{"compound": "Al3 As1 Ga1 Sb3", "space_group": "Pmm2", "system": "biaxially strained by +1.5% in the (100) plane", "method": "revTPSS", "volume [Å³/atom]": 28}
{"compound": "O6 Pb3 Sn1", "space_group": "R-3", "system": "3 GPa", "method": "WC", "volume [Å³/atom]": 14}
{"compound": "MgCdS2", "space_group": "P3m1", "system": "-2% uniaxial strain along [1-100]", "method": "BEEF-vdW", "volume [Å³/atom]": 25}
{"compound": "ceria (CeO2)", "space_group": "Fm-3m", "method": "PET-OMat-S+D3(BJ) (machine-learned potential)", "volume [Å³/atom]": 13, "experiment": "volume 13.20 Å³/atom (diffraction)"}
{"compound": "La2 Si1 Zn1", "space_group": "Amm2", "method": "PET-OMAD-S (machine-learned potential)", "volume [Å³/atom]": 26}
{"compound": "Au2 Hg1 S3 Se1 Si1", "space_group": "Cm", "method": "HSE06", "volume [Å³/atom]": 25}
{"compound": "Cd4 Pd1 Y1", "space_group": "F-43m", "method": "HSE06", "volume [Å³/atom]": 22}
{"compound": "chalcopyrite CuAlS2", "space_group": "I-42d", "system": "+1% uniaxial strain along [001]", "method": "PBEsol+D3(BJ)+U", "volume [Å³/atom]": 18, "experiment": "unstrained CuAlS2 (I-42d): volume 18.38 Å³/atom (diffraction)"}
{"compound": "CaF2-type NiSi2", "system": "biaxially strained by -1% in the (001) plane", "method": "GFN1-xTB (tight binding)", "volume [Å³/atom]": 15, "experiment": "unstrained NiSi2 (Fm-3m): volume 13.17 Å³/atom (diffraction)"}
{"compound": "VNi6Bi", "space_group": "P4/mmm", "system": "-2% biaxial strain in the (001) plane", "method": "r2SCAN", "volume [Å³/atom]": 12}
{"compound": "In2GeTe", "space_group": "I-42d", "method": "vdW-DF-cx", "volume [Å³/atom]": 33}
{"compound": "Al1 Hf2 Pt3", "space_group": "R-3m", "method": "HSE06", "volume [Å³/atom]": 17}
{"compound": "Al1 B1 Ga4 N6", "space_group": "R3", "system": "4 GPa", "method": "PBEsol", "volume [Å³/atom]": 10}
{"compound": "LiBaZnF6", "space_group": "P312", "method": "PBEsol", "volume [Å³/atom]": 14}
{"compound": "Ga2 Pd1 Pt1 Ti2", "space_group": "P-6m2", "method": "WC", "volume [Å³/atom]": 15}
{"compound": "Al1 In2", "space_group": "C2/m", "method": "r2SCAN", "volume [Å³/atom]": 23}
{"compound": "Al2 Ga3 Sb5", "space_group": "I-4m2", "method": "r²SCAN+D3(BJ)+SOC", "volume [Å³/atom]": 29}
{"compound": "high-temperature Ru2Ge3", "system": "12 GPa", "method": "PET-MAD-S 1.6 (machine-learned potential)", "volume [Å³/atom]": 14, "experiment": "Ru2Ge3 (P-4c2) at ambient pressure: volume 14.76 Å³/atom (diffraction)"}
{"compound": "Cr1 Mo1 N1", "space_group": "P4/nmm", "method": "LDA", "volume [Å³/atom]": 10}
{"compound": "Ga", "space_group": "P-1", "method": "SG4", "volume [Å³/atom]": 18, "experiment": "Ga (Cmcm): volume 18.63 Å³/atom (220 K, diffraction)"}
{"compound": "Cr1 Ti4", "space_group": "I4/m", "system": "biaxially strained by +3% in the (001) plane", "method": "PBEsol", "volume [Å³/atom]": 16}
{"compound": "B2 Cr1 V1", "space_group": "Amm2", "method": "GAM", "volume [Å³/atom]": 8}
{"compound": "Ge3 Se8 Te1", "space_group": "R-3m", "method": "rVV10", "volume [Å³/atom]": 25}
{"compound": "Y3 Zn1", "space_group": "P4/mmm", "method": "r²SCAN+SOC", "volume [Å³/atom]": 28}
{"compound": "Al2 Pd1", "space_group": "Fm-3m", "method": "PET-OMat-S (machine-learned potential)", "volume [Å³/atom]": 17}
{"compound": "Mg1 O3 Si1", "space_group": "R3c", "method": "rMS-RPBEl", "volume [Å³/atom]": 9, "experiment": "Mg1 O3 Si1 (Pbca): volume 10.41 Å³/atom (diffraction)"}
{"compound": "Mg2ZnO3", "space_group": "P3m1", "system": "at 6 GPa", "method": "vdW-DF2", "volume [Å³/atom]": 12}
{"compound": "C2 Ge1 Si11", "space_group": "R3m", "method": "r2SCAN", "volume [Å³/atom]": 17}
{"compound": "Co2 Fe1 Pb1", "space_group": "Fm-3m", "method": "r2SCAN", "volume [Å³/atom]": 14}
{"compound": "Hf2 S4 Se2 Zr1", "space_group": "Cm", "method": "r²SCAN+D3(BJ)", "volume [Å³/atom]": 23}
{"compound": "IrB2", "space_group": "Pmmn", "method": "r2SCAN", "volume [Å³/atom]": 10}
{"compound": "Bi2Pd", "space_group": "I4/mmm", "method": "HSE06", "volume [Å³/atom]": 25, "experiment": "volume 24.46 Å³/atom (diffraction)"}